First-principles data

In the lab, VS4 (C2/c) shows a volume of 20.99 Å³/atom (diffraction). Within r2SCAN+rVV10, vanadium tetrasulfide (space group P1̄) (no spin) is found to have a volume of 21.6 Å³/atom.

Within GGA-PBE, iron nickel silicide (FeNiSi₄) (space group R3̄m) (no spin) is found to have a volume of 13.1 Å³/atom.

Within r²SCAN, magnesium cadmium antimonide (Mg₂CdSb₂) (space group P4̄m2) is found to have a volume of 29.8 Å³/atom.

Within r2SCAN+rVV10, U2AsP (space group R-3m) is found to have a volume of 23.8 Å³/atom.

anti-bixbyite beryllium phosphide was studied in r2SCAN+rVV10, where its volume equals 13.2 Å³/atom.

Within r²SCAN, Rb3(SeO4)2 (space group C2/m) is found to have a volume of 18.0 Å³/atom.

Within r²SCAN, yttrium platinum arsenide (YPtAs) (space group P6₃mc) is found to have a volume of 20.2 Å³/atom.

chromium tin sulfide (Cr₂SnS₄) (space group Imma) was studied in r²SCAN, where its volume equals 20.0 Å³/atom.

Within GGA-PBE, B2 Fe1 O6 Y1 (space group R3̄) is found to have a volume of 10.6 Å³/atom.

In the lab, Ag2HgO2 (P43212) shows a volume of 16.05 Å³/atom (diffraction). Within r²SCAN, silver mercury oxide (Ag₂HgO₂) (space group I4₁/a) is found to have a volume of 17.4 Å³/atom.

barium cadmium thorium oxide (BaCdThO₄) (space group Cmc2₁) was studied in r²SCAN, where its volume equals 16.9 Å³/atom.

potassium magnesium vanadate (space group R3̄) was studied in r²SCAN, where its volume equals 15.2 Å³/atom.